When wurtzite GaN with Be on 2.08% of the cation sites and O on 2.08% of the anion sites (stress-free, one quasi-random Ga47BeN47O cell) is calculated with DFT-LDA (remark: not checked against measurements), the unit-cell edge length a is 3.147 Å and the cell length c is 5.127 Å.
When wurtzite ZnS (stress-free) is calculated with DFT-LDA, the unit-cell edge length a is 3.738 Å and the cell length c is 6.144 Å.
When layered hexagonal (held flat) GaN with B on 16.7% of the cation sites (clamped to the wurtzite phase's (0001) plane at -1% biaxial strain, one quasi-random Ga40B8N48 cell) is calculated with r2SCAN+rVV10 (remark: not checked against measurements), the unit-cell edge length a is 3.040 Å and the cell length c is 5.478 Å.
We ran DFT (PBEsol) on wurtzite GaN with 18.8% Zn on the cation sublattice compensated by V_N on 6.25% of N sites (cell and ions relaxed to zero stress, single Ga39Zn9N45 SQS cell) (remark: not checked against measurements) and found that its unit-cell edge length a is 3.214 Å and its cell length c is 5.227 Å.
We ran DFT-LDA on layered hexagonal Al0.75Sc0.25N (layers constrained to be planar) doped with 6.25% Zn on the cation sublattice and charge-compensated by 2.08% vacancies on the N sublattice (cell and ions relaxed to zero stress, single Al33Sc12Zn3N47 SQS cell) (remark: not checked against measurements) and found that its unit-cell edge length a is 3.397 Å and its cell length c is 4.195 Å.
We ran r2SCAN meta-GGA on wurtzite AlN with Mg on 8.33% of the cation sites and Hf on 8.33% of the cation sites ((0001) film at -2% biaxial strain, one quasi-random Al40Mg4Hf4N48 cell) (remark: not checked against measurements) and found that its unit-cell edge length a is 3.111 Å and its cell length c is 5.078 Å.
We ran DFT-LDA on vacancy-compensated Si-doped AlN in the layered hexagonal phase, kept flat, with 18.8% Si and 6.25% vacancies per cation site (cell and ions relaxed to zero stress, single Al36Si9N48 SQS cell) (remark: not checked against measurements) and found that its unit-cell edge length a is 3.228 Å and its cell length c is 4.117 Å.
We ran r2SCAN+rVV10 on GaN:Er (25 cat%), layered hexagonal structure with the layers fixed flat (cell and ions relaxed to zero stress, single Ga36Er12N48 SQS cell) (remark: not checked against measurements) and found that its unit-cell edge length a is 3.470 Å and its cell length c is 4.738 Å.
When polar orthorhombic (Pca21) ZrO2 with Ca on 6.25% of the cation sites and compensating vacancies on 3.12% of the O sites (stress-free, one quasi-random Zr30Ca2O62 cell) is calculated with HSE06 hybrid DFT (remark: not checked against measurements; the polar phase is strongly distorted), the unit-cell edge length a is 5.222 Å, the unit-cell dimension along the b axis is 5.085 Å and the cell length c is 5.129 Å.
When perovskite (SrTiO3)_8 containing 1 Ti-site Ta and 1 O-site N (lowest-energy configuration found, zero stress, space group P1, pseudocubic axes with a ≤ b ≤ c) is calculated with DFT (PBEsol) (remark: not checked against measurements), the unit-cell edge length a is 3.889 Å, the length of lattice vector b is 3.890 Å, the unit-cell dimension c is 3.953 Å, the V/f.u. is 59.79 Å^3 and the mean octahedron–anion–octahedron bond angle is 169.4 deg.
We ran r2SCAN meta-GGA on LiCu2Ge (Fm-3m) and found that its lattice parameter along the a axis is 5.8325 Å. As measured, it has a = 5.892 Å (diffraction).
When BaSnO3 perovskite (epitaxial (001) film, -3% in-plane biaxial strain, I4/mcm symmetry, axes apc ≤ bpc) is calculated with DFT-LDA (remark: not checked against measurements), the unit-cell edge length a is 3.963 Å, the length of lattice vector b is 3.963 Å, the unit-cell dimension c is 4.195 Å, the V/f.u. is 65.87 Å^3 and the mean octahedron–anion–octahedron bond angle is 169.7 deg.
We ran DFT-LDA on BaTiO3 perovskite (epitaxial (001) film, -3% in-plane biaxial strain, P4mm symmetry, axes apc ≤ bpc) (remark: not checked against measurements) and found that its unit-cell edge length a is 3.830 Å, its length of lattice vector b is 3.830 Å, its unit-cell dimension c is 4.126 Å, its V/f.u. is 60.51 Å^3 and its mean octahedron–anion–octahedron bond angle is 172.5 deg.
We ran r2SCAN meta-GGA on ScNi4As2 (P4_2/mnm, tetragonal) and found that its lattice parameter along the a axis is 7.049 Å and its cell length c is 3.707 Å.
When LaMgSi2 (I4_1/amd, tetragonal) is calculated with r2SCAN meta-GGA, the lattice parameter along the a axis is 4.332 Å and the cell length c is 36.938 Å.
When perovskite SrTiO3:Hf (3 Hf_Ti per 8 f.u.) (space group P1, single quasi-random configuration, relaxed stress-free cell, referred to pseudocubic axes a ≤ b ≤ c) is calculated with r2SCAN+rVV10 (remark: not checked against measurements), the unit-cell edge length a is 3.962 Å, the length of lattice vector b is 3.963 Å, the unit-cell dimension c is 3.983 Å, the V/f.u. is 62.54 Å^3, the mean octahedron–anion–octahedron bond angle is 165.5 deg and the maximum angular distortion of the unit cell from 90° is 0.1 deg.
We ran RPBE on LiRhIn2 (Fm-3m) and found that its lattice parameter along the a axis is 6.592 Å.
When La2Rh2Cd (P4/mbm, tetragonal) is calculated with r2SCAN meta-GGA, the lattice parameter along the a axis is 7.730 Å and the cell length c is 3.903 Å.
We ran DFT-LDA on anatase-type TiO2 containing 1 oxygen vacancy and 2 Ti-site Al for every 16 formula units (single SQS, zero stress, space group P1, ideal anatase axes with a ≤ b) (remark: not checked against measurements) and found that its unit-cell edge length a is 3.711 Å, its length of lattice vector b is 3.733 Å, its unit-cell dimension c is 9.476 Å, its V/f.u. is 32.82 Å^3 and its maximum angular distortion of the unit cell from 90° is 0.1 deg.
We ran DFT-LDA on polar orthorhombic (Pca21) HfO2 with In on 6.25% of the cation sites and compensating vacancies on 1.56% of the O sites ((111) film, in-plane biaxial strain 0%, a single quasi-random Hf30In2O63 configuration) (remark: not checked against measurements) and found that its unit-cell edge length a is 5.191 Å, its unit-cell dimension along the b axis is 4.987 Å and its cell length c is 5.013 Å.
We ran r2SCAN meta-GGA on ZrCuGa (P63/mmc) (remark: the lattice has imaginary phonons at 295 K in one or more functionals) and found that its lattice parameter along the a axis is 4.2015 Å and its cell length c is 6.4605 Å.
We ran DFT (PBEsol) on perovskite (CaTiO3)_8 containing 1 Ti-site Ta and 1 O-site N (lowest-energy configuration found, zero stress, space group P1, pseudocubic axes with a ≤ b ≤ c) (remark: not checked against measurements) and found that its unit-cell edge length a is 3.807 Å, its length of lattice vector b is 3.817 Å, its unit-cell dimension c is 3.845 Å, its V/f.u. is 55.87 Å^3, its mean octahedron–anion–octahedron bond angle is 153.2 deg and its maximum angular distortion of the unit cell from 90° is 1.1 deg.
When polar orthorhombic (Pca21) ZrO2 with uncompensated vacancies on 1.56% of the O sites ((001) film at -2% biaxial strain, Zr32O63 cell) is calculated with r2SCAN+rVV10 (remark: not checked against measurements), the unit-cell edge length a is 5.165 Å, the unit-cell dimension along the b axis is 4.960 Å and the cell length c is 5.145 Å.
We ran DFT-LDA on layered h-AlN (constrained flat) with 16.7% B on the cation sublattice and the dopants successively filling adjacent c-planes (no external stress, supercell composition Al40B8N48) (remark: not checked against measurements) and found that its unit-cell edge length a is 3.179 Å and its cell length c is 4.329 Å.
When polar orthorhombic (Pca21) ZrO2 with Sc on 6.25% of the cation sites and compensating vacancies on 1.56% of the O sites ((111) film at +2% biaxial strain, one quasi-random Zr30Sc2O63 cell) is calculated with r2SCAN meta-GGA (remark: not checked against measurements), the unit-cell edge length a is 5.320 Å, the unit-cell dimension along the b axis is 5.107 Å and the cell length c is 5.142 Å.
We ran DFT-LDA on polar orthorhombic (Pca21) ZrO2 with Ga on 6.25% of the cation sites and compensating vacancies on 1.56% of the O sites ((001) film at -1% biaxial strain, one quasi-random Zr30Ga2O63 cell) (remark: not checked against measurements) and found that its unit-cell edge length a is 5.145 Å, its unit-cell dimension along the b axis is 4.957 Å and its cell length c is 5.062 Å.
We ran DFT (PBEsol) on AlN in the flat-layer P6_3/mmc-type hexagonal structure (planarity imposed), with Mg on 12.5% and Hf on 12.5% of cation sites (cell and ions relaxed to zero stress, single Al36Mg6Hf6N48 SQS cell) (remark: not checked against measurements) and found that its unit-cell edge length a is 3.390 Å and its cell length c is 4.251 Å.
We ran DFT (PBEsol) on wurtzite GaN with Lu on 33.3% of the cation sites ((0001) film at -1% biaxial strain, one quasi-random Ga32Lu16N48 cell) (remark: not checked against measurements) and found that its unit-cell edge length a is 3.325 Å and its cell length c is 5.323 Å.
We ran DFT (PBEsol) on polar orthorhombic (Pca21) HfO2 with Ce on 9.38% of the cation sites (stress-free, one quasi-random Hf29Ce3O64 cell) and found that its unit-cell edge length a is 5.256 Å, its unit-cell dimension along the b axis is 5.059 Å and its cell length c is 5.087 Å.
We ran DFT (PBEsol) on wurtzite GaN with Be on 8.33% of the cation sites and Zr on 8.33% of the cation sites (stress-free, one quasi-random Ga40Be4Zr4N48 cell) (remark: not checked against measurements) and found that its unit-cell edge length a is 3.191 Å and its cell length c is 5.157 Å.
When cubic Laves phase Al2La (Fd-3m, cubic) is calculated with DFT (PBEsol), the lattice parameter along the a axis is 8.0605 Å. Measurements on it find a = 8.12 Å (Cu2Mg type (C15)).
When Ca4Hf3O10 in the Ruddlesden-Popper structure (P21/c, fully optimized at zero pressure, axes referred to the Ruddlesden-Popper aristotype, a ≤ b) is calculated with DFT-LDA (remark: this method missed its lab check; the Ruddlesden-Popper cell can't hold tilts that may lower it), the unit-cell edge length a is 3.960 Å, the length of lattice vector b is 3.960 Å, the unit-cell dimension c is 27.472 Å and the V/f.u. is 215.26 Å^3.